formula	system	theory	resistivity from phonons at 300 K (in the basal plane) [μΩ cm]	resistivity from phonons at 300 K (along c) [μΩ cm]	electron-phonon coupling constant λ	electrons' mean free path at 300 K [nm]	experiment
rutile iridium(IV) oxide	(001) plane strained biaxially by +2.4%, remaining dimensions unchanged	PBEsol	8.476	13.81	0.166	13.77	unstrained IrO2 (rutile, P42/mnm): resistivity = 28 μΩ cm (single crystal, in the basal plane, 300 K, resistivity), resistivity = 49 μΩ cm (single crystal, along c, 300 K, resistivity)